DFT results

At the DFT (PBEsol) level, BiNbO$_4$ (bismuth orthoniobate) (space group Cmc2$_1$, no. 36) shows a hole effective mass (harmonic mean over directions) of 1.444 m_e. At the DFT-LDA level, MoS$_3$ (molybdenum(VI) sulfide) (space group P6$_3$, no. 173) shows a hole effective mass (harmonic mean over directions) of 2.932 m_e. According to r2SCAN meta-GGA, HgCd4S3Se2 (space group Imm2) (on the lattice of HgZn4S3Se2) has a hole effective mass (harmonic mean over directions) of 0.271 m_e. According to HSE06+D3, C$_4$H$_6$N$_2$S$_3$ (space group P2$_1$/c, no. 14) (remark: doubtful) has a hole effective mass (harmonic mean over directions) of 4.644 m_e. At the r2SCAN meta-GGA level, HZn$_2$PS$_5$ (space group P$\bar{1}$, no. 2) (remark: doubtful) shows a hole effective mass (harmonic mean over directions) of 1.267 m_e. According to r²SCAN+D3(BJ)-ATM, Na$_2$SiMoN$_4$ (space group I$\bar{4}$, no. 82) (remark: doubtful) has a hole effective mass (harmonic mean over directions) of 1.627 m_e. According to r²SCAN+D3(BJ), PNO (space group I2$_1$2$_1$2$_1$, no. 24) has a hole effective mass (harmonic mean over directions) of 2.091 m_e. At the mBJ level, KIrO$_2$ (space group P$\bar{3}$m1, no. 164) (remark: doubtful) shows a hole effective mass (harmonic mean over directions) of 2.671 m_e. According to DFT (PBEsol), CdAuF$_5$ (space group P$\bar{1}$, no. 2) (-1.5% isotropic strain within the (001) plane) has a hole effective mass (harmonic mean over directions) of 1.933 m_e, an elastic strain energy of 1.552 meV atom⁻¹ and an avg. in-plane stress (+ = tension) of -1.023 GPa. At the rVV10 level, C$_{10}$H$_{14}$O$_4$Pt (space group P$\bar{1}$, no. 2) (-0.8% isotropic strain within the (001) plane) (remark: doubtful) shows a hole effective mass (harmonic mean over directions) of 2.274 m_e. According to r²SCAN+D3(BJ), LiYBr$_4$ (space group P2/m, no. 10) (remark: doubtful) has a hole effective mass (harmonic mean over directions) of 1.193 m_e. At the r²SCAN+rVV10 level, 3R-moly disulfide shows a hole effective mass (harmonic mean over directions) of 0.767 m_e. As measured, MoS2 (2H, P63/mmc) has a hole mass of 0.8 m_e (in the basal plane, 20 K, ARPES). According to PBEsol+D3(BJ), CSe$_2$ (carbon diselenide) (space group P4$_2$/mnm, no. 136) (at 0.5 GPa) (remark: doubtful) has a hole effective mass (harmonic mean over directions) of 0.631 m_e. According to DFT (PBEsol), ordered In$_{0.125}$Al$_{0.875}$As$_{0.875}$P$_{0.125}$ (space group Cm, no. 8) has a hole effective mass (harmonic mean over directions) of 0.249 m_e. At the r2SCAN meta-GGA level, Sr$_2$TiPtO$_6$ (space group P4/mbm, no. 127) (remark: doubtful) shows a hole effective mass (harmonic mean over directions) of 1.687 m_e. At the DFT (PBEsol) level, Rb$_3$SbF$_6$ (space group R3, no. 146) (-1% isotropic strain within the (0001) plane) (remark: doubtful) shows a hole effective mass (harmonic mean over directions) of 5.092 m_e.